Computed values

Ca₃HfZr₂N₆ [C2/m]
functional: r²SCAN
gap slope with pressure: -8.8 meV/GPa
calculated gap slope with log volume: 1.56 eV
calculated least direct gap slope with log volume: 1.24 eV
hydrostatic bulk modulus: 177 GPa

La₂I₅ [P2₁/m]
functional: r2SCAN+rVV10
gap slope with pressure: -74.7 meV/GPa
calculated gap slope with log volume: 1.34 eV
calculated least direct gap slope with log volume: 0.32 eV
log moment slope with log volume: 0.18
hydrostatic bulk modulus: 18.0 GPa

La₂CrO₆ [C2/c]
functional: r²SCAN
gap slope with pressure: -24.3 meV/GPa
calculated gap slope with log volume: 2.64 eV
calculated least direct gap slope with log volume: 3.07 eV
hydrostatic bulk modulus: 109 GPa

BaPdPtO₆ [P312]
functional: r²SCAN
gap slope with pressure: -2.4 meV/GPa
calculated gap slope with log volume: 0.22 eV
calculated least direct gap slope with log volume: 0.08 eV
log moment slope with log volume: 0.31
hydrostatic bulk modulus: 89.1 GPa

MgSiAsP [Cc]
functional: r²SCAN
gap slope with pressure: -41.7 meV/GPa
calculated gap slope with log volume: 2.98 eV
calculated least direct gap slope with log volume: 2.98 eV
hydrostatic bulk modulus: 71.4 GPa

MgGaAlO₄ [P4₁22]
functional: r²SCAN
gap slope with pressure: 46.7 meV/GPa
calculated gap slope with log volume: -9.57 eV
calculated least direct gap slope with log volume: -9.75 eV
hydrostatic bulk modulus: 205 GPa

Ba₂HgO₂Br₂ [C2/m]
functional: r2SCAN+rVV10
gap slope with pressure: 55.0 meV/GPa
calculated gap slope with log volume: -2.21 eV
calculated least direct gap slope with log volume: -2.82 eV
hydrostatic bulk modulus: 40.1 GPa

Sc3Cu3Bi4 [I-43d]
functional: r²SCAN
gap slope with pressure: 10.6 meV/GPa
calculated gap slope with log volume: -0.81 eV
calculated least direct gap slope with log volume: -1.44 eV
hydrostatic bulk modulus: 76.8 GPa

K₃DyV₂O₈ [P-3m1]
functional: r²SCAN
remark: 4f levels left out
gap slope with pressure: 8.4 meV/GPa
calculated gap slope with log volume: -0.41 eV
calculated least direct gap slope with log volume: -0.38 eV
hydrostatic bulk modulus: 48.8 GPa

TaAsO₄ [Pnna]
functional: r²SCAN
gap slope with pressure: 38.9 meV/GPa
calculated gap slope with log volume: -3.62 eV
calculated least direct gap slope with log volume: -4.53 eV
hydrostatic bulk modulus: 93.2 GPa

(C₆H₈N₂)(C₆Br₂F₄) [P-1]
functional: r2SCAN+rVV10
gap slope with pressure: -86.8 meV/GPa
calculated gap slope with log volume: 1.11 eV
calculated least direct gap slope with log volume: 0.51 eV
hydrostatic bulk modulus: 12.8 GPa

CoAu₂(CN)₈·8H₂O [P-1]
functional: r2SCAN+rVV10
gap slope with pressure: -18.1 meV/GPa
calculated gap slope with log volume: 0.32 eV
calculated least direct gap slope with log volume: 0.28 eV
log moment slope with log volume: -0.04
hydrostatic bulk modulus: 17.4 GPa

K₃AlTe₃ [P2₁/c]
functional: r2SCAN+rVV10
gap slope with pressure: 0.5 meV/GPa
calculated gap slope with log volume: -0.01 eV
calculated least direct gap slope with log volume: -0.04 eV
hydrostatic bulk modulus: 14.7 GPa

GaHfSbO₆ [P4₂nm]
functional: r²SCAN
gap slope with pressure: 47.4 meV/GPa
calculated gap slope with log volume: -10.1 eV
calculated least direct gap slope with log volume: -10.1 eV
hydrostatic bulk modulus: 213 GPa

LiMn₂O₄ [C2/m]
functional: r2SCAN+U
gap slope with pressure: -3.2 meV/GPa
calculated gap slope with log volume: 0.43 eV
calculated least direct gap slope with log volume: 1.45 eV
log moment slope with log volume: 0.29
hydrostatic bulk modulus: 132 GPa
experimental value: LiMn2O4 (cubic spinel, Fd-3m): bulk modulus = 119 GPa (powder, 300 K, high-pressure synchrotron XRD)

BaSrTeSe [R3m]
functional: r2SCAN+rVV10
gap slope with pressure: -59.6 meV/GPa
calculated gap slope with log volume: 2.29 eV
calculated least direct gap slope with log volume: 1.93 eV
hydrostatic bulk modulus: 38.4 GPa

Ge₄SiSe₆ [Cc]
functional: r2SCAN+rVV10
gap slope with pressure: -88.0 meV/GPa
calculated gap slope with log volume: 2.02 eV
hydrostatic bulk modulus: 23.0 GPa

Y6MoO12 [R-3]
functional: r²SCAN
gap slope with pressure: -12.2 meV/GPa
calculated gap slope with log volume: 1.90 eV
calculated least direct gap slope with log volume: 2.00 eV
hydrostatic bulk modulus: 155 GPa

NiRhNbO₆ [P4₂nm]
functional: r2SCAN+U
gap slope with pressure: -12.9 meV/GPa
calculated gap slope with log volume: 2.52 eV
calculated least direct gap slope with log volume: 2.12 eV
log moment slope with log volume: 0.76
hydrostatic bulk modulus: 195 GPa

Ca₂Sb₂S₅ [P2₁/c]
functional: r2SCAN+rVV10
gap slope with pressure: -102 meV/GPa
calculated gap slope with log volume: 3.88 eV
calculated least direct gap slope with log volume: 3.90 eV
hydrostatic bulk modulus: 37.9 GPa

Na3Th(PO4)(P2O7) [P-1]
functional: r²SCAN
gap slope with pressure: 48.5 meV/GPa
calculated gap slope with log volume: -3.23 eV
calculated least direct gap slope with log volume: -3.28 eV
hydrostatic bulk modulus: 66.7 GPa

CrVMoO7 [P-1]
functional: r2SCAN+U
gap slope with pressure: -26.6 meV/GPa
calculated gap slope with log volume: 2.10 eV
calculated least direct gap slope with log volume: 1.14 eV
log moment slope with log volume: 0.14
hydrostatic bulk modulus: 79.1 GPa

CuIn₂GeO₆ [P1]
functional: r²SCAN
gap slope with pressure: -11.8 meV/GPa
calculated gap slope with log volume: 1.89 eV
calculated least direct gap slope with log volume: 1.65 eV
log moment slope with log volume: 0.12
hydrostatic bulk modulus: 160 GPa

Ti₃Pd₄As₄ [I-42m]
functional: r²SCAN
gap slope with pressure: -3.6 meV/GPa
calculated gap slope with log volume: 0.46 eV
calculated least direct gap slope with log volume: 0.14 eV
hydrostatic bulk modulus: 127 GPa